Within WC, YPd₂P₂ (P4/nmm) is found to have an average volume per atom of 16.8 Å3/atom.
Within PBEsol+D3(BJ), Li₂Ga₂Se₃Te (C2) is found to have an average volume per atom of 23.6 Å3/atom.
Within GFN1-xTB (tight binding), Al₂Ga₂PAs₃ (F-43m) is found to have an average volume per atom of 22.5 Å3/atom.
C6H8N2O4S (P21/m) was studied in rVV10, where its average volume per atom equals 10.2 Å3/atom.
Within HSEsol, Pd₂GaPb₃ (Fmm2) is found to have an average volume per atom of 21.0 Å3/atom.
Within r2SCAN, Pb₅S₂SeTe₂ (I4mm) (biaxially strained by +2% in the (110) plane) is found to have an average volume per atom of 32.4 Å3/atom.
Within HSE06, silicon diselenide (SiSe₂) (C2) is found to have an average volume per atom of 33.0 Å3/atom. As measured, SiSe2 (Ibam) has a volume of 28.25 Å³/atom (diffraction).
Within r2SCAN, lithium antimonate (LiSbO₃) (R-3c) is found to have an average volume per atom of 10.4 Å3/atom. Experiment gives LiSbO3 (Pnna) a volume of 10.78 Å³/atom (diffraction).
Within PET-OMat-S (machine-learned potential), MoReIrGe (F-43m) is found to have an average volume per atom of 15.2 Å3/atom.
Within PET-MAD-S 1.6 (machine-learned potential), Fr2NaLiSe2 (P-4m2) (-1.5% uniaxial strain along [100]) is found to have an average volume per atom of 32.7 Å3/atom.
Within MACE-MPA-0 (machine-learned potential), In₇NAs₃Sb₃ (R3m) is found to have an average volume per atom of 30.3 Å3/atom.
Within PBEsol, HfTiAu₂ (C2/m) (+2.4% axial strain in the [100] direction) is found to have an average volume per atom of 17.8 Å3/atom.
strontium peroxide (SrO₂) (I4/mmm) (pressure: 6 GPa) was studied in LDA, where its average volume per atom equals 12.4 Å3/atom. In the lab, SrO2 (I4/mmm) at ambient pressure shows a volume of 13.76 Å³/atom (diffraction).
Sn4S3Te (C2/c) was studied in PBEsol, where its average volume per atom equals 25.4 Å3/atom.
scheelite lutetium niobate (biaxially strained by +0.8% in the (001) plane) was studied in SevenNet-l3i5 (machine-learned potential), where its average volume per atom equals 12.3 Å3/atom.
Within r²SCAN+D3(BJ), AgAuAl₂O₄ (C2) is found to have an average volume per atom of 16.0 Å3/atom.
NaBi₂TaO₆ (R3) (R3 ordering, 50% unlike pairs) was studied in MACE-MPA-0 (machine-learned potential), where its average volume per atom equals 15.0 Å3/atom.
Mn₂Ga₂AlIn (Pmm2) (Pmm2 ordering, 100% unlike pairs) was studied in PET-OMat-S (machine-learned potential), where its average volume per atom equals 17.3 Å3/atom.
In₅N₃Sb₂ (R3m) was studied in r2SCAN, where its average volume per atom equals 21.4 Å3/atom.
CoNi₃Si₄ (R3) (biaxially strained by +2% in the (11-20) plane) was studied in MACE-MPA-0 (machine-learned potential), where its average volume per atom equals 11.3 Å3/atom.
Within r2SCAN, Ba₄Rh₂AgAuN₂ (I4/mmm) is found to have an average volume per atom of 25.1 Å3/atom.
Nb₈CuNi₃ (C2/m) was studied in HSE06, where its average volume per atom equals 15.4 Å3/atom.
SbInPAs (R3m) was studied in rev-vdW-DF2, where its average volume per atom equals 30.3 Å3/atom.
Within r2SCAN, FrK₂AgAu₂P₂ (C2/m) is found to have an average volume per atom of 28.3 Å3/atom.